First-principles data

## CsCl-type RuTa
PET-OMat-S (machine-learned potential) results
remark: doubtful: the cell is unstable against strain in DFT
elastic stiffness constant C11: 218.1 GPa
elastic stiffness constant C12: 262.6 GPa
elastic stiffness constant C44: 59.55 GPa

## AlPdCuAg (F-43m), using the AgCuPdSn cell parameters
PET-MAD-S 1.6 (machine-learned potential) results
elastic stiffness constant C11: 62.04 GPa
elastic stiffness constant C12: 65.99 GPa
elastic stiffness constant C44: 42.33 GPa

## Ag2P (P6/mmm)
GGA-PBE results
remark: doubtful: the cell is unstable against strain in DFT
elastic stiffness constant C11: 100.5 GPa
elastic stiffness constant C12: 117.1 GPa
elastic stiffness constant C13: 45.38 GPa
elastic stiffness constant C33: 179.5 GPa
elastic stiffness constant C44: -7.61 GPa

## Cu (I4/mmm)
GFN1-xTB (tight binding) results
remark: doubtful: the cell is unstable against strain in DFT
elastic stiffness constant C11: 64.42 GPa
elastic stiffness constant C12: 78.45 GPa
elastic stiffness constant C13: 68.25 GPa
elastic stiffness constant C33: 90.73 GPa
elastic stiffness constant C44: 29.41 GPa

## β-Ti
vdW-DF-cx results
remark: doubtful: the cell is unstable against strain in DFT
elastic stiffness constant C11: 99.25 GPa
elastic stiffness constant C12: 118.8 GPa
elastic stiffness constant C44: 38.90 GPa

## Y2NdO4Cl (P4/mmm)
SevenNet-0 (machine-learned potential) results
elastic stiffness constant C11: 149.2 GPa
elastic stiffness constant C12: 59.97 GPa
elastic stiffness constant C13: 21.21 GPa
elastic stiffness constant C33: 91.93 GPa
elastic stiffness constant C44: -30.01 GPa

## Cd2Na4CS2 (P4/mmm), using the Na4Mg2CS2 cell parameters
PET-OMat-S (machine-learned potential) results
elastic stiffness constant C11: 66.62 GPa
elastic stiffness constant C12: 42.37 GPa
elastic stiffness constant C13: 9.85 GPa
elastic stiffness constant C33: 41.94 GPa
elastic stiffness constant C44: 11.03 GPa

## Ni2BaGeSi (I4mm)
PET-OMat-S (machine-learned potential) results
elastic stiffness constant C11: 115.5 GPa
elastic stiffness constant C12: 16.58 GPa
elastic stiffness constant C13: 43.31 GPa
elastic stiffness constant C33: 56.78 GPa
elastic stiffness constant C44: -98.70 GPa

## WC (P63mc), on the lattice of WN
GGA-PBE results
elastic stiffness constant C11: 444.0 GPa
elastic stiffness constant C12: 234.9 GPa
elastic stiffness constant C13: 236.8 GPa
elastic stiffness constant C33: 638.1 GPa
elastic stiffness constant C44: -8.94 GPa

## ZrSi5C5Sn (P3m1)
MACE-MPA-0 (machine-learned potential) results
elastic stiffness constant C11: 265.8 GPa
elastic stiffness constant C12: 89.10 GPa
elastic stiffness constant C13: 55.26 GPa
elastic stiffness constant C33: 315.2 GPa
elastic stiffness constant C44: -73.34 GPa

## GeZnO2 (P3m1)
SevenNet-0 (machine-learned potential) results
elastic stiffness constant C11: 94.70 GPa
elastic stiffness constant C12: 68.60 GPa
elastic stiffness constant C13: 11.51 GPa
elastic stiffness constant C33: 69.24 GPa
elastic stiffness constant C44: -14.59 GPa

## Bi2O2Se (R-3m)
PBE+D3 results
elastic stiffness constant C11: 123.9 GPa
elastic stiffness constant C12: 53.19 GPa
elastic stiffness constant C13: 17.19 GPa
elastic stiffness constant C33: 38.24 GPa
elastic stiffness constant C44: -6.33 GPa

## KNa2LiO2 (I4mm)
r2SCAN meta-GGA results
remark: doubtful: the cell is unstable against strain in DFT
elastic stiffness constant C11: 68.73 GPa
elastic stiffness constant C12: 2.14 GPa
elastic stiffness constant C13: 26.76 GPa
elastic stiffness constant C33: 70.03 GPa
elastic stiffness constant C44: -6.33 GPa

## Zr2CaSrO6 (P4/mmm)
MACE-MPA-0 (machine-learned potential) results
elastic stiffness constant C11: 319.0 GPa
elastic stiffness constant C12: 80.90 GPa
elastic stiffness constant C13: 77.76 GPa
elastic stiffness constant C33: 322.0 GPa
elastic stiffness constant C44: -5.56 GPa

## Se (P3_121)
PET-OMAD-S+D3(BJ) (machine-learned potential) results
elastic stiffness constant C11: 51.72 GPa
elastic stiffness constant C12: 29.01 GPa
elastic stiffness constant C13: 36.19 GPa
elastic stiffness constant C33: 90.91 GPa
elastic stiffness constant C44: 46.50 GPa
experimental value: C11 = 19.8 GPa (single crystal), C12 = 7.1 GPa (hexagonal, single crystal, 300 K), C13 = 20.2 GPa (at room temperature, on a single crystal), C33 = 83.6 GPa (at room temperature, on a single crystal), C44 = 14.9 GPa (hexagonal, single crystal, 300 K)

## BiCuC2O6 (R-3)
SevenNet-0 (machine-learned potential) results
elastic stiffness constant C11: 95.31 GPa
elastic stiffness constant C12: 107.3 GPa
elastic stiffness constant C13: 53.74 GPa
elastic stiffness constant C33: 80.75 GPa
elastic stiffness constant C44: -7.31 GPa

## CrMgO4 (I4_1/amd)
MACE-MPA-0 (machine-learned potential) results
remark: doubtful: the cell is unstable against strain in DFT
elastic stiffness constant C11: 128.0 GPa
elastic stiffness constant C12: 63.98 GPa
elastic stiffness constant C13: 74.19 GPa
elastic stiffness constant C33: 163.9 GPa
elastic stiffness constant C44: -55.82 GPa

## Mn2SeTe (P-4m2)
GGA-PBE results
remark: not the ground state
elastic stiffness constant C11: 66.15 GPa
elastic stiffness constant C12: 30.43 GPa
elastic stiffness constant C13: 39.87 GPa
elastic stiffness constant C33: 55.68 GPa
elastic stiffness constant C44: 18.21 GPa
ν (Hill average): 0.368

## LaScO3 (P3m1)
SevenNet-l3i5 (machine-learned potential) results
elastic stiffness constant C11: 162.5 GPa
elastic stiffness constant C12: 129.4 GPa
elastic stiffness constant C13: 56.46 GPa
elastic stiffness constant C33: 100.3 GPa
elastic stiffness constant C44: 48.12 GPa

## HfGeO4 (P-4m2)
MACE-MPA-0 (machine-learned potential) results
elastic stiffness constant C11: 271.6 GPa
elastic stiffness constant C12: 268.9 GPa
elastic stiffness constant C13: 64.07 GPa
elastic stiffness constant C33: 162.7 GPa
elastic stiffness constant C44: -293.9 GPa

## B2 IrHf
r2SCAN meta-GGA results
remark: doubtful: the cell is unstable against strain in DFT
elastic stiffness constant C11: 172.6 GPa
elastic stiffness constant C12: 242.6 GPa
elastic stiffness constant C44: 71.52 GPa

## Pd3Au3Sb2 (R-3m)
MACE-MPA-0 (machine-learned potential) results
elastic stiffness constant C11: 144.3 GPa
elastic stiffness constant C12: 121.0 GPa
elastic stiffness constant C13: 74.42 GPa
elastic stiffness constant C33: 108.5 GPa
elastic stiffness constant C44: 5.44 GPa

## half-Heusler PdMnSb
CHGNet 0.3.0 (machine-learned potential) results
elastic stiffness constant C11: 91.23 GPa
elastic stiffness constant C12: 91.56 GPa
elastic stiffness constant C44: -7.22 GPa

## WNi2Sb (Fm-3m)
GGA-PBE results
remark: doubtful: the cell is unstable against strain in DFT
elastic stiffness constant C11: 137.8 GPa
elastic stiffness constant C12: 193.0 GPa
elastic stiffness constant C44: 41.23 GPa